First-principles data

When Na8Ta9N18 (P-31m, no. 162) is calculated with r²SCAN, the volume is 12.3 Å³ per atom.
When Sr16AuZr7O30(O2) (P1, no. 1) is calculated with r2SCAN0, the volume is 15.3 Å³ per atom.
When CsSc3Ru2Sn (I4/mmm, no. 139) (without spin polarization) is calculated with r²SCAN, the volume is 29.8 Å³ per atom.
We ran HSE on YMn4Al7Te16 (P-4, no. 81) and found that its volume is 32.9 Å³ per atom.
We ran r²SCAN on Ti2RuCu2 (I4/mmm, no. 139) and found that its volume is 13.6 Å³ per atom.
When Sr2ZnO3 (C2/c, no. 15) is calculated with r²SCAN, the volume is 15.1 Å³ per atom.
When Cs2Cd3S4 (C2, no. 5) is calculated with r²SCAN, the volume is 29.8 Å³ per atom.
We ran r2SCAN+rVV10 on BaHf2SnS6 (Pmc21, no. 26) and found that its volume is 23.8 Å³ per atom.
We ran r²SCAN on La3SmFe2Ga2O12 (R32, no. 155) and found that its volume is 11.8 Å³ per atom.
We ran HSEsol on Li6TlSn8Br24 (C2, no. 5) and found that its volume is 31.7 Å³ per atom.
When Ga6Se7 (P3m1, no. 156) is calculated with r2SCAN+rVV10, the volume is 24.1 Å³ per atom.
We ran r2SCAN+U on MgAl7Mo8O24 (P1, no. 1) and found that its volume is 12.0 Å³ per atom.
We ran r²SCAN on Mo13Sn2 (I4/mmm, no. 139) and found that its volume is 17.0 Å³ per atom.
When aluminium tetraoxycarbide (Cmc21, no. 36) is calculated with r²SCAN, the volume is 12.4 Å³ per atom. When Al4CO4 (Cmc21) is measured, the volume is 12.46 Å³/atom (diffraction).
We ran r2SCAN+rVV10 on Cs2TlBiSe3 (P213, no. 198) and found that its volume is 36.8 Å³ per atom.
When TaInAl2 (I4/mmm, no. 139) is calculated with r²SCAN, the volume is 17.4 Å³ per atom.